Calculated properties

Calculations on Au4CuIn (F-43m) with DFT (PBEsol) yield a density of electronic states g(E) within roughly 0.2 eV on either side of the Fermi level of 0.385 states/eV per atom.
With r2SCAN meta-GGA, we obtain for LaFeSi2 (Cmcm) a density of electronic states g(E) within roughly 0.2 eV on either side of the Fermi level of 0.497 states/eV per atom.
With AM05, we obtain for Ge1 Mn1 (P6/mmm) a density of electronic states g(E) within roughly 0.2 eV on either side of the Fermi level of 0.653 states/eV per atom, a spin polarisation in the vicinity of the Fermi level of 8.99 % and a maximum local spin moment of 1.976 μ_B. When Ge1 Mn1 (B20, P213) is measured, the ordered moment is 1.81 μB (for Mn, neutron powder diffraction).
Calculations on Fe1 Ni2 Ta1 (P4/mmm) with DFT (PBEsol) yield a density of electronic states g(E) within roughly 0.2 eV on either side of the Fermi level of 0.886 states/eV per atom, an average Fermi velocity of 1.869 10⁵ m/s, a spin polarisation in the vicinity of the Fermi level of -73.71 %, a maximum local spin moment of 0.848 μ_B and an energy relative to the Amm2 phase of 1.05 meV atom⁻¹.
Calculations on CoAg2Cu2 (I4/mmm) (+2% biaxial strain in the (001) plane) with r2SCAN meta-GGA yield a density of electronic states g(E) within roughly 0.2 eV on either side of the Fermi level of 0.393 states/eV per atom, a spin polarisation in the vicinity of the Fermi level of -29.12 %, a maximum local spin moment of 1.856 μ_B, an orbital magnetic moment of the most magnetic element of 0.084 μ_B, a strain energy of 2.401 meV atom⁻¹ and an average in-plane stress (tensile positive) of 1.274 GPa.
Calculations on FeB-type TiSi (Pnma) (+3.6% shear strain between [001] and [100]) with SCAN yield a density of electronic states g(E) within roughly 0.2 eV on either side of the Fermi level of 0.284 states/eV per atom.
With HSE06 hybrid DFT, we obtain for Co2 W1 Zn1 (P4/mmm) (-2.4% biaxial strain in the (001) plane) a density of electronic states g(E) within roughly 0.2 eV on either side of the Fermi level of 0.414 states/eV per atom and an average Fermi velocity of 6.655 10⁵ m/s.
With r2SCAN meta-GGA, we obtain for Ag1 Al4 Co1 Ru3 (Fmm2) (+2.4% biaxial strain in the (001) plane) (remark: doubtful: the average over energy may be far from the value at the Fermi level itself, and can even change the other way) a density of electronic states g(E) within roughly 0.2 eV on either side of the Fermi level of 0.353 states/eV per atom.
Calculations on Ca2IrAlO6 (C2/m) with DFT (PBEsol) yield a density of electronic states g(E) within roughly 0.2 eV on either side of the Fermi level of 0.577 states/eV per atom, a spin polarisation in the vicinity of the Fermi level of -8.32 % and a maximum local spin moment of 0.407 μ_B.
Calculations on Ti (P6/mmm) (+1% uniaxial strain along [0001]) with optB88-vdW (remark: doubtful: the average over energy may be far from the value at the Fermi level itself, and can even change the other way) yield a density of electronic states g(E) within roughly 0.2 eV on either side of the Fermi level of 1.072 states/eV per atom.
With DFT (PBEsol), we obtain for Cu6 In1 Sn1 (P-6m2) (-1.5% biaxial strain in the (0001) plane) a density of electronic states g(E) within roughly 0.2 eV on either side of the Fermi level of 0.299 states/eV per atom, a strain energy of 4.269 meV atom⁻¹ and an average in-plane stress (tensile positive) of -2.802 GPa.
With TASK, we obtain for Ge2 Ni1 Pd1 (P2_1/m) (-3.6% uniaxial strain along [001]) a density of electronic states g(E) within roughly 0.2 eV on either side of the Fermi level of 0.281 states/eV per atom.
Calculations on Ce1 Cu2 Sn2 (I4/mmm) with DFT (PBEsol) (remark: doubtful) yield a density of electronic states g(E) within roughly 0.2 eV on either side of the Fermi level of 2.156 states/eV per atom.
Calculations on Cu1 Ga2 Zn1 (Cmcm) with DFT (PBEsol) yield a density of electronic states g(E) within roughly 0.2 eV on either side of the Fermi level of 0.259 states/eV per atom.
With HISS, we obtain for Cr1 Mg3 (I4/mmm) a density of electronic states g(E) within roughly 0.2 eV on either side of the Fermi level of 0.334 states/eV per atom, a spin polarisation in the vicinity of the Fermi level of -13.50 % and a maximum local spin moment of 4.463 μ_B.
With SOGGA, we obtain for Al4 Mo3 (I4/mmm) (on the lattice of Fe3Al4) a density of electronic states g(E) within roughly 0.2 eV on either side of the Fermi level of 0.639 states/eV per atom.
With DFT (PBEsol), we obtain for Cu1 Zn5 (Cmmm) (on the lattice of AgZn5) a density of electronic states g(E) within roughly 0.2 eV on either side of the Fermi level of 0.317 states/eV per atom.
With AM05, we obtain for Cd3 Ga3 Pd1 Sn2 (P-62m) (on the lattice of Mg3PdGa3Sn2) (remark: doubtful) a density of electronic states g(E) within roughly 0.2 eV on either side of the Fermi level of 0.434 states/eV per atom.
With DFT-LDA, we obtain for Hf1 Se6 Sn1 Sr2 (P4mm) a density of electronic states g(E) within roughly 0.2 eV on either side of the Fermi level of 0.417 states/eV per atom.
With DFT (PBEsol), we obtain for As2 Au1 Ba2 Cu1 (P-6m2) (at 6 GPa) a density of electronic states g(E) within roughly 0.2 eV on either side of the Fermi level of 0.123 states/eV per atom.
With optB88-vdW, we obtain for Au4 Mg3 (Immm) (on the lattice of Au4Ag3) a density of electronic states g(E) within roughly 0.2 eV on either side of the Fermi level of 0.270 states/eV per atom.
Calculations on In2 O1 Sr6 (Fm-3m) with r2SCAN meta-GGA yield a density of electronic states g(E) within roughly 0.2 eV on either side of the Fermi level of 1.125 states/eV per atom.
Calculations on Se6 Tl1 U2 (Immm) (+3.6% biaxial strain in the (001) plane, other dimensions held) with r2SCAN meta-GGA (remark: doubtful: this method may have relaxed the cell to another structure than the given one) yield a density of electronic states g(E) within roughly 0.2 eV on either side of the Fermi level of 0.588 states/eV per atom, a spin polarisation in the vicinity of the Fermi level of 86.59 %, a maximum local spin moment of 2.362 μ_B, a strain energy of 21.15 meV atom⁻¹ and an average in-plane stress (tensile positive) of 1.185 GPa.
Calculations on Ba3BiO (Pm-3m) with DFT (PBEsol) yield a density of electronic states g(E) within roughly 0.2 eV on either side of the Fermi level of 0.513 states/eV per atom.